At the HSE06 level, Tl2HfF6 (Amm2, no. 38) shows a net moment of 0.00 μB per atom.

At the r2SCAN+D4 level, (CNBr)(CNCl) (Pmmn, no. 59) shows a net moment of 0.00 μB per atom.

At the r2SCAN+rVV10 level, RbK3S2 (Pn-3m, no. 224) shows a net moment of 0.00 μB per atom.

According to r2SCAN+U, Na2FeTeO6 (R3, no. 146) (remark: the magnetic order is undecided) has a net moment of 0.40 μB per atom.

At the PBE level, TlBSe2 (C2/m) shows a net moment of 0.00 μB per atom.

At the r2SCAN+rVV10 level, PrZrAs (I4/mmm, no. 139) (remark: 4f moments left out; the magnetic order is undecided) shows a net moment of 0.15 μB per atom.

According to r2SCAN+U, NiMnAc2O6 (I4/m) has a net moment of 0.50 μB per atom.

According to r2SCAN+U, Sr2CoZr2O7 (Cmcm, no. 63) has a net moment of 0.00 μB per atom.

According to r²SCAN, Li2Ag2SiSe4 (Ccce, no. 68) has a net moment of 0.00 μB per atom.

At the r2SCAN+rVV10 level, LiFeCl3 (Amm2, no. 38) shows a net moment of 0.40 μB per atom.

According to PBE0, Ni2In-type BaF2 has a net moment of 0.00 μB per atom.

At the r2SCAN+rVV10 level, LaBiOTe2 (R-3m, no. 166) shows a net moment of 0.00 μB per atom.

According to r²SCAN, Na2O2 (Pnma) has a net moment of 0.00 μB per atom.

At the r2SCAN+D4 level, TaTeSe (P-3m1) shows a net moment of 0.28 μB per atom.

At the r²SCAN level, SrCoO3 (P4/mbm, no. 127) shows a net moment of 0.62 μB per atom. In experiments on SrCoO3 (cubic perovskite, Pm-3m), the saturation moment per atom is 0.5 μB.

At the r²SCAN level, InCr3Se2S4 (Imm2, no. 44) (remark: the magnetic order is undecided) shows a net moment of 0.90 μB per atom.